Computed values

rock-salt NbC (Fm-3m, No. 225) by vdW-DF-cx => bulk elastic modulus 316 GPa; vs measured: bulk modulus = 300 GPa (ultrasonic)
bcc Fe (Im-3m) by r2SCAN meta-GGA => bulk elastic modulus 177 GPa; vs measured: bulk modulus = 160 GPa (bcc)
orthorhombic Fe1 O3 Tm1 (Pnma, No. 62) by r2SCAN+U => unit cell dimension a 5.558 Å, cell length b 7.574 Å, lattice parameter c 5.207 Å; vs measured: a = 5.576, b = 7.584, c = 5.251 Å (diffraction, on the paper's own axes)
normal spinel MgAl2O4 by PET-MAD, Reuss's bound at 300 K, on a structure that the potential relaxed and DFT didn't => bulk elastic modulus 182 GPa; vs measured: bulk modulus = 199 GPa (single crystal, 295 K, Brillouin scattering)
ZnSeO3 (Pbca) by PBE0 => unit cell dimension a 6.268 Å, cell length b 11.927 Å, lattice parameter c 7.431 Å; vs measured: a = 6.225, b = 11.976, c = 7.188 Å (diffraction, on the paper's own axes)
B3 BeTe, on the r2SCAN structure by mBJ => calculated lowest direct bandgap 4.23 eV; vs measured: smallest direct gap = 4.1 eV (298 K)
brown phase BaNd2CuO5 by PBE0 (remark: 4f moments left out) => Cu spin moment 0.69 Bohr magnetons
orthorhombic Ge1 Mn1 O3 (Pbca, No. 61) by vdW-DF3-opt2 => Mn spin moment 4.01 Bohr magnetons; vs measured: ordered moment = 4.27 μB (orthorhombic, for Mn, 1.1 K, Mn II site)